Computed values

| formula | space group | system | lab value | method | maximum local spin moment [Bohr magnetons] | E(ε) − E(0) [meV/atom] | mean in-plane stress (negative in compression) [GPa] |
|---|---|---|---|---|---|---|---|
| LiFeP2O7 (lithium iron(III) pyrophosphate) | P21, #4 | (001) in-plane biaxial strain of +3% | unstrained LiFeP2O7 (P21): ordered moment = 4.6 μB (for Fe, at 1.5 K) | PBEsol | 4.067 | 6.264 | 3.170 |